DFT results

According to r2SCAN+rVV10, Li$_{3}$CuSn intermetallic (space group R3m, No. 160) has a net magnetic moment of 0.0 μB/atom.

At the PBEsol, quasi-harmonic to first order level, B20 NiSi shows a mean linear thermal expansion from 300 to 1000 K by PBEsol of 13.8 10⁻⁶/K, a mean linear thermal expansion at 300 K by PBEsol of 12.7 10⁻⁶/K and a mean Grüneisen parameter at 300 K by PBEsol of 2.22. Experimentally, NiSi (Pnma) has a linear thermal expansion coefficient of 12 10⁻⁶/K (approximate average for polycrystalline thin film).

According to r²SCAN, Zr$_{6}$CO$_{2}$ (space group P-31m, No. 162) has a density of 6.71 g/cm³, an energy above competing phases of 71 meV/atom, a cohesive energy of 6.79 eV/atom and a states at Fermi level of 0.82 per eV per atom.

According to r2SCAN+rVV10, pyrochlore-type WO$_{3}$ has a volume of 17 Å³/atom. In the lab, WO3 (P21/c) shows a volume of 13.22 Å³/atom (diffraction).

According to r2SCAN, from the optical spectrum, Y$_{3}$GeC (space group Pm-3m, No. 221) has a plasma energy of the free electrons of 3.44 eV.

According to vdW-DF3-opt2, TiOF$_{2}$ (space group P4/mmm, No. 123) has a net magnetic moment of 0.0 μB/atom.

According to a learned potential, Reuss's bound at 300 K, on a structure that the potential relaxed and DFT didn't, CaSnN2 (space group Pna21) has a Reuss bulk modulus at 300 K by a learned potential of 85.2 GPa.

At the HSE level, Cs$_{2}$AuBi intermetallic (space group Cmcm, No. 63) shows a calculated band gap of 1.5 eV.

According to r²SCAN, YReB$_{4}$ (yttrium rhenium boride) (space group Cmmm, No. 65) has a density of 8.51 g/cm³, a cohesive energy of 6.67 eV/atom and a states at Fermi level of 0.302 per eV per atom.

According to r²SCAN, filled skutterudite CeRu4P12 (treated as non-magnetic) has a calculated band gap of 0.3 eV. Measurements on CeRu4P12 (filled skutterudite, Im-3) find an optical gap of 0.2 eV (optical).

According to HSE, Ba2TiSnO6 (space group Amm2) has a calculated band gap of 3.8 eV.

At the r²SCAN level, Na$_{7}$Pd$_{2}$As (sodium palladium arsenide) (space group C2/m, No. 12) (ISPIN = 1) shows a volume of 27 Å³/atom.

At the r2SCAN+rVV10 level, LiAlSb (space group P-3m1) shows a formation energy of -0.4 eV/atom.

According to r2SCAN+rVV10, Sr$_{2}$PbSe$_{2}$S (space group Imm2, No. 44) has a net magnetic moment of 0.0 μB/atom.

According to isotropic Eliashberg theory in PBEsol, CaLa$_{5}$Sn$_{2}$ intermetallic (space group I4/mmm, No. 139) has a superconducting temperature by isotropic Eliashberg theory of 3.5 K.

According to r²SCAN, Li$_{4}$UO$_{5}$ (lithium uranium oxide) (space group I4/m, No. 87) has an electronic permittivity of 4.00.

According to r2SCAN+D4, alpha-GeTe (space group R3m) has a holes' least distance to the next band, among the states near their edge of 1.49 eV, a hole mass in the lightest direction of 0.19 mₑ, a hole mass in the heaviest direction of 0.26 mₑ, a holes' distance to the next band at their edge of 1.65 eV and a mean electron mass within the layers of 0.36 mₑ. As measured, GeTe (R3m) has a hole mass of 0.3 m_e (2e+20 carriers per cm³, density-of-states).

According to r²SCAN, MgRh$_{4}$Al$_{3}$ intermetallic (space group P4/mmm, No. 123) has a volume of 14 Å³/atom.

According to HSE, Li$_{8}$SnO$_{6}$ (lithium tin oxide) (space group R-3, No. 148) has a volume of 9 Å³/atom. In experiments on it, the volume is 8.77 Å³/atom (diffraction).

At the r²SCAN level, RbAcMo$_{2}$O$_{8}$ (rubidium actinium molybdenum oxide) (space group I-4, No. 82) shows a calculated least direct gap of 4.14 eV.

According to HSE06+D3, (NO)(ClF2) (space group P21/m) has a calculated band gap of 3.2 eV.

At the r2SCAN+rVV10 level, PdTl$_{3}$I (palladium thallium iodide) (space group Pm-3m, No. 221) shows a formation energy of -0.4 eV/atom.

According to GGA-PBEsol, Tb$_{2}$PbC (terbium lead carbide) (space group P6$_{3}$/mmc, No. 194) (remark: 4f levels left out) has a calculated band gap of 0.0 eV.

At the rev-vdW-DF2 level, YAlSe3 (space group C2/m) shows a density of 4.37 g/cm³ and an energy above competing phases of 65 meV/atom.

At the r2SCAN+U level, Li$_{2}$FeTcO$_{6}$ (lithium iron technetium oxide) (space group R-3, No. 148) shows a largest atomic moment of 3.93 μB, a magnetisation of 0.00 T and a lead of parallel spins over the best other order of -58 meV per magnetic atom.

At the PBEsol with the coupling to phonons level, Th$_{2}$Al intermetallic (space group I4/mcm, No. 140) shows a Sommerfeld coefficient γ of 11.36 mJ/(mol K²).

According to r²SCAN, Sc2Zr12Ni10Cu41 (space group P-6) has a resistivity times mean free path of 43.9 10⁻¹⁶ Ω m², a resistivity times mean free path, along the best axis of 30.8 10⁻¹⁶ Ω m², a resistivity times mean free path, along the worst axis of 55.7 10⁻¹⁶ Ω m² and a spin polarisation of the current, negative for the minority spin of 0.0 %.

According to PBEsol, at 300 K with vibrations, CsCl-type AgZn has a volume at 300 K with vibrations by PBEsol of 15.46 Å³ per atom. When it is measured, the volume is 15.72 Å³/atom (diffraction).

At the r²SCAN level, Lu$_{2}$InH$_{2}$ (lutetium indium hydride) (space group I4/mmm, No. 139) shows a phonon-limited resistivity at 300 K along the best direction in r2SCAN of 16.86 μΩ cm, a ratio of the highest to the lowest resistivity by direction in r2SCAN of 2.14, a phonon-limited resistivity at 77 K by Ziman's formula in r2SCAN of 4.21 μΩ cm, a rise of the phonon-limited resistivity with temperature at 300 K in r2SCAN of 0.369 % per K, a Drude lifetime of the electrons at 300 K of 12.7 fs and a plasma energy in r2SCAN of 4.33 eV.

According to r2SCAN+rVV10, Tl$_{2}$PdSe$_{2}$ (thallium palladium selenide) (space group Immm, No. 71) has a volume of 26 Å³/atom.

At the anisotropic Eliashberg theory in PBEsol level, D022 Pd$_{3}$Tl shows a superconducting temperature by anisotropic Eliashberg theory of 0.0 K.

According to r²SCAN, NiSi6 (space group P-3m1) has a highest vibration at Γ, without the longitudinal shift of 507 cm⁻¹, a lowest optical vibration of 44 cm⁻¹ and a root-mean-square frequency of the vibrations of 311 cm⁻¹.